As2Se3 (C2/m) (-1.5% uniaxial strain along [100]) was studied in r²SCAN+D3(BJ), where its a-axis length equals 13.43 Å, its b equals 3.736 Å, its c-axis length equals 9.502 Å, its mass density equals 5.411 g/cc, its mean nearest-neighbour (NN) spacing equals 2.484 Å and its minimum distance from As to its nearest neighbors equals 2.416 Å. Experiment gives As2Se3 (C2/m) a = 13.37, b = 3.73, c = 9.31 Å (powder, diffraction, on the paper's own axes). Experiment gives unstrained As2Se3 (amorphous) a density of 4.6 g/cm³.
C11b Ti2Pd was studied in PBEsol, where its a-axis length equals 3.084 Å, its c-axis length equals 9.788 Å, its mass density equals 7.213 g/cc and its mean nearest-neighbour (NN) spacing equals 2.709 Å. As measured, it has a = 3.09, c = 10.04 Å (C11b).
Within HSE06, rhombohedral SrCO3 (R3m) (-1.5% strain applied along the [0001] axis) is found to have an a-axis length of 5.150 Å, a c-axis length of 8.488 Å, a mass density of 3.771 g/cc, a mean nearest-neighbour (NN) spacing of 1.537 Å, a minimum distance from Sr to its nearest neighbors of 2.550 Å and a maximum distance from Sr to its first-shell neighbors of 2.742 Å. Measurements on unstrained SrCO3 (strontianite, Pnma) find a density of 3.7 g/cm³ (298 K).
Within r2SCAN, purple plague (AuAl2) (Fm-3m) (-0.5% (111) biaxial strain) is found to have an a-axis length of 6.000 Å, a mass density of 7.716 g/cc, a mean nearest-neighbour (NN) spacing of 2.596 Å, a minimum distance from Al to its nearest neighbors of 2.596 Å, a maximum distance from Al to its first-shell neighbors of 2.604 Å and an out-of-plane strain ε⊥ for the (111) orientation of 0.490 %. Measurements on unstrained AuAl2 (fluorite type, Fm-3m) find a = 6.01 Å. Measurements on unstrained AuAl2 (C1, Fm-3m) find a density of 7.5 g/cm³.
Within r2SCAN, TiIrRhPt (Pmmm) (-1.5% uniaxial strain along [100]) is found to have an a-axis length of 3.752 Å, a b of 3.883 Å, a c-axis length of 3.919 Å, a mass density of 15.64 g/cc, a mean nearest-neighbour (NN) spacing of 2.700 Å and a minimum distance from Pt to its nearest neighbors of 2.700 Å.
Within r2SCAN, Ni4N (Pm-3m) is found to have an a-axis length of 3.691 Å, a mass density of 8.216 g/cc, a mean nearest-neighbour (NN) spacing of 1.998 Å, a minimum distance from Ni to its nearest neighbors of 1.845 Å and a maximum distance from Ni to its first-shell neighbors of 2.610 Å. In the lab, it shows a = 3.72 Å (cubic, Fe4N type).
Within r2SCAN, tetragonal TiNb2Mo5 (I4/mmm) is found to have an a-axis length of 6.366 Å, a c-axis length of 6.366 Å, a mass density of 9.184 g/cc and a mean nearest-neighbour (NN) spacing of 2.757 Å.
orthorhombic WRh (Pmma) (+1.2% (010) biaxial strain) was studied in r2SCAN, where its a-axis length equals 4.478 Å, its b equals 2.724 Å, its c-axis length equals 4.878 Å, its mass density equals 16.00 g/cc, its mean nearest-neighbour (NN) spacing equals 2.724 Å and its minimum distance from Rh to its nearest neighbors equals 2.724 Å.
Within r2SCAN, tetragonal GeSi5 (I-4m2) (-1.6% strain applied along the [001] axis) is found to have an a-axis length of 3.888 Å, a c-axis length of 16.15 Å, a mass density of 2.898 g/cc, a mean nearest-neighbour (NN) spacing of 2.358 Å, a minimum distance from Ge to its nearest neighbors of 2.384 Å and a maximum distance from Ge to its first-shell neighbors of 2.384 Å.
Within r2SCAN, tetragonal Hf2Au2CuZnAl2 (P-4m2) (remark: doubtful: the k-mesh, or the interpolation on it, may be too coarse) is found to have an a-axis length of 4.574 Å and a c-axis length of 6.378 Å.
Within r²SCAN+rVV10, orthorhombic WVTe4 (Amm2) is found to have an a-axis length of 14.08 Å, a b of 3.570 Å, a c-axis length of 6.182 Å, a mass density of 7.964 g/cc, a mean nearest-neighbour (NN) spacing of 2.713 Å and a mean interatomic distance between vanadium and its 6 nearest neighbouring atoms of 2.699 Å.
orthorhombic RuPt (Pmmn) was studied in PBEsol, where its a-axis length equals 2.710 Å, its b equals 3.813 Å, its c-axis length equals 5.482 Å, its mass density equals 17.37 g/cc and its mean nearest-neighbour (NN) spacing equals 2.640 Å.
Within r2SCAN, wurtzite CdSe (P63mc) is found to have an a-axis length of 4.343 Å, a c-axis length of 7.084 Å, a mass density of 5.493 g/cc, a mean nearest-neighbour (NN) spacing of 2.657 Å, a minimum distance from Cd to its nearest neighbors of 2.657 Å and a maximum distance from Cd to its first-shell neighbors of 2.663 Å. Measurements on CdSe (P63mc) find a = 4.3, c = 7.02 Å (hexagonal, single crystal) and a density of 5684 kg/m³ (hexagonal, single crystal, 298 K).
Within r2SCAN, HfTiS4 (Pmn21) is found to have an a-axis length of 4.935 Å, a b of 5.021 Å, a c-axis length of 10.80 Å, a mass density of 4.400 g/cc and a mean nearest-neighbour (NN) spacing of 2.359 Å.
NiAs-type AuSn (+0.5% strain applied along the [0001] axis) was studied in r2SCAN, where its a-axis length equals 4.352 Å, its c-axis length equals 5.609 Å, its mass density equals 11.39 g/cc, its mean nearest-neighbour (NN) spacing equals 2.841 Å, its minimum distance from Au to its nearest neighbors equals 2.805 Å and its maximum distance from Au to its first-shell neighbors equals 2.878 Å. In experiments on unstrained AuSn (δ, P63/mmc), a = 4.323, c = 5.517 Å and the density is 11700 kg/m³.
Within r2SCAN, CuPt-ordered InAlP2 (R3m) is found to have an a-axis length of 4.017 Å, a c-axis length of 19.73 Å, a mass density of 3.681 g/cc, a mean nearest-neighbour (NN) spacing of 2.410 Å, a minimum distance from P to its nearest neighbors of 2.354 Å and a maximum distance from P to its first-shell neighbors of 2.558 Å.
tetragonal NaLi2AgI4 (I-42m) (-4.5% strain applied along the [110] axis) was studied in r2SCAN, where its a-axis length equals 6.485 Å, its c-axis length equals 13.61 Å, its mass density equals 3.789 g/cc, its mean nearest-neighbour (NN) spacing equals 2.817 Å, its minimum distance from Na to its nearest neighbors equals 3.023 Å and its maximum distance from Na to its first-shell neighbors equals 3.025 Å.
trigonal ordered Sc0.5Al0.5N (P3m1) (+2% (11-20) biaxial strain) was studied in r2SCAN, where its a-axis length equals 3.360 Å, its c-axis length equals 5.287 Å, its mass density equals 3.270 g/cc, its mean nearest-neighbour (NN) spacing equals 1.950 Å, its minimum distance from Al to its nearest neighbors equals 1.890 Å and its maximum distance from Al to its first-shell neighbors equals 2.017 Å.
monoclinic ordered LaAl0.25Ga0.75 (Cm) (+2% (001) biaxial strain) was studied in r2SCAN, where its a-axis length equals 9.439 Å, its b equals 8.707 Å, its c-axis length equals 6.152 Å, its mass density equals 5.640 g/cc, its mean nearest-neighbour (NN) spacing equals 2.974 Å and its minimum distance from Ga to its nearest neighbors equals 2.651 Å.
Within r²SCAN+D3(BJ), triclinic As2OSeS (P1) (-0.8% (010) biaxial strain) is found to have an a-axis length of 4.328 Å, a b of 5.566 Å, a c-axis length of 8.964 Å, a mass density of 4.322 g/cc, a mean nearest-neighbour (NN) spacing of 2.114 Å and a minimum distance from As to its nearest neighbors of 1.790 Å.
tetragonal ordered Ba0.5Sr0.5Te (P4/mmm) (-2% strain applied along the [001] axis) was studied in r2SCAN, where its a-axis length equals 4.892 Å, its c-axis length equals 6.763 Å, its mass density equals 4.926 g/cc, its mean nearest-neighbour (NN) spacing equals 3.381 Å, its minimum distance from Sr to its nearest neighbors equals 3.381 Å and its maximum distance from Sr to its first-shell neighbors equals 3.459 Å.
Within HSE06, monoclinic Ba2Ag2S2Se (C2/m) is found to have an a-axis length of 15.07 Å, a b of 4.454 Å, a c-axis length of 6.308 Å, a mass density of 5.175 g/cc, a mean nearest-neighbour (NN) spacing of 2.730 Å and a lattice parameter β (conventional cell) of 106.3 degrees.
Zn3STe2 (Imm2) was studied in HSE06, where its a-axis length equals 4.180 Å, its b equals 12.54 Å, its c-axis length equals 5.881 Å, its mass density equals 5.205 g/cc, its mean nearest-neighbour (NN) spacing equals 2.460 Å and its mean interatomic distance between zinc and its 4 nearest neighbouring atoms equals 2.562 Å.
Within HSE06, orthorhombic CaMgSeS (Amm2) is found to have an a-axis length of 5.655 Å, a b of 4.173 Å, a c-axis length of 16.24 Å, a mass density of 3.040 g/cc, a mean nearest-neighbour (NN) spacing of 2.589 Å and a minimum distance from Ca to its nearest neighbors of 2.745 Å.